Simulation summary

compound; space group; case; functional; remark; result; experiment
BaMnRuAs₂; P4/nmm, #129; -; r2SCAN; -; formation enthalpy -0.9 eV/atom; -
EuPt₂Sb; P6₃/mmc, #194; -; r2SCAN; -; total magnetic moment per atom 1.7 μB per atom; -
CsK₂LiSn₄; Cmcm, #63; -; r2SCAN; -; "mass per unit volume 3.66 g cm⁻³; cohesive energy E_c 2.51 eV/atom"; -
Sc₂SI₂; R-3m, #166; -; r2SCAN+rVV10; -; volume per atom 26 A^3/atom; -
Ba₂SrV₂O₈; R-3m, #166; -; PBE; -; formation enthalpy -2.9 eV/atom; -
rhombohedral CsPbF₃; -; -; HSE06; -; computed minimum direct band gap 4.82 eV; -
WCrB; P-62m, #189; -; PBE; -; "mass per unit volume 12.62 g cm⁻³; cohesive energy E_c 6.61 eV/atom; DOS(E_F) 0.45 per eV per atom"; -
Cs₂NaLiF₄; Amm2, #38; -; r2SCAN0; -; total magnetic moment per atom 0.0 μB per atom; -
CuNbI₆; P1, #1; -; HSE06; -; computed minimum direct band gap 0.99 eV; -
Sm2Mg3Tl; R-3m; -; the free ion's multiplets; -; effective magnetic moment of the free f ion at room temperature 1.6 μB; -
Cu₂Be; P-62m, #189; no spin; r2SCAN; -; "mass per unit volume 7.37 g cm⁻³; cohesive energy E_c 3.92 eV/atom; DOS(E_F) 0.22 per eV per atom"; -
PtTeCl; C2/m, #12; -; r2SCAN+D4; -; "mass per unit volume 7.05 g cm⁻³; E_compound − E_competing phases 114 meV/atom"; -
KBa₂GdSe₄; I4/mmm, #139; -; r2SCAN+rVV10; -; "mass per unit volume 5.00 g cm⁻³; E_compound − E_competing phases 97 meV/atom; cohesive energy E_c 4.67 eV/atom"; -
Na₂CdZnSb₂; Pmc2₁, #26; -; PBE; -; volume per atom 26 A^3/atom; -
orthorhombic LiMnO₂; -; -; PBEsol, harmonic; -; "minimum PBEsol ω_opt at Γ (< 0 if imaginary) 110 cm^-1; ω_max(Γ) (PBEsol, no NAC) 645 cm^-1; lowest cell-doubling zone-boundary phonon frequency from PBEsol (imaginary frequencies given as negative) 86 cm^-1; most negative phonon frequency (PBEsol, 0 if no imaginary modes) 0 cm^-1; maximum phonon frequency (PBEsol) 717 cm^-1; PBEsol mean phonon frequency ⟨ω⟩ 349 cm^-1"; highest zone-centre phonon 657 cm⁻¹ (powder, Raman)
NaBO₂; Cmc2₁, #36; -; r2SCAN+rVV10; -; "mass per unit volume 2.19 g cm⁻³; E_compound − E_competing phases 57 meV/atom; cohesive energy E_c 5.69 eV/atom"; NaBO2 (R-3c): density 2.46 g/cm³ (298 K)
PrOs4B4; P42/n; -; PBE; -; volume per atom 13 A^3/atom; -
HfZr₂O₆; P4₂/nmc, #137; -; r2SCAN; -; ion-clamped dielectric constant (r²SCAN) 4.96; -
Cs2MnFeCl6; P-3m1; -; r2SCAN+U+rVV10; -; "largest site-resolved magnetic moment 4.46 μB; magnetization 0.00 T; energy change from FM to the most stable non-FM ordering -1 meV per magnetic atom"; -
TiWP; P-62m, #189; -; PBE; -; "mass per unit volume 10.06 g cm⁻³; E_compound − E_competing phases 36 meV/atom; cohesive energy E_c 6.49 eV/atom; DOS(E_F) 0.37 per eV per atom"; -
Ho₄ScO₅Br₅; P4/ncc, #130; -; r2SCAN+rVV10; 4f levels left out; computed bandgap 4.6 eV; -
LaF3; P-3c1; -; r2SCAN; -; formation enthalpy -4.5 eV/atom; formation enthalpy -4.39 eV/atom (298 K)
HoTa₄C₅; C2/m, #12; -; PBE; 4f levels left out; computed bandgap 0.0 eV; -
Li3ZnScS4; Pm; -; r2SCAN; -; total magnetic moment per atom 0.0 μB per atom; -
Pb3S2Br2; R-3m; -; r2SCAN+rVV10; -; total magnetic moment per atom 0.0 μB per atom; -
LaBeSi; P-6m2, #187; -; PBE; -; "largest site-resolved magnetic moment 0.13 μB; magnetization 0.09 T; unsigned degree of spin polarisation at E_F 46 %; energy change from FM to the most stable non-FM ordering 11 meV per magnetic atom"; -
MoHg₂P₂S₂; P3m1, #156; -; r2SCAN; -; formation enthalpy -0.4 eV/atom; -
blossite (Cu₂V₂O₇); -; element: Cu; PBEsol+U+V (U and V by linear response); -; largest atomic magnetic moment from PBEsol+U+V 0.74 μB; -
RbAuS3; C2/m; -; r2SCAN+rVV10; -; "mass per unit volume 4.39 g cm⁻³; E_compound − E_competing phases 44 meV/atom; cohesive energy E_c 3.29 eV/atom"; -
TiOsGa; P6₃/mmc, #194; -; PBE; -; computed bandgap 0.0 eV; -
PbI2; C2/m; -; PBE; -; volume per atom 50 A^3/atom; PbI2 (R-3m): volume 41.84 Å³/atom (diffraction)
Gd₄Pt₃Tl₄; P-43m, #215; -; r2SCAN; -; volume per atom 27 A^3/atom; -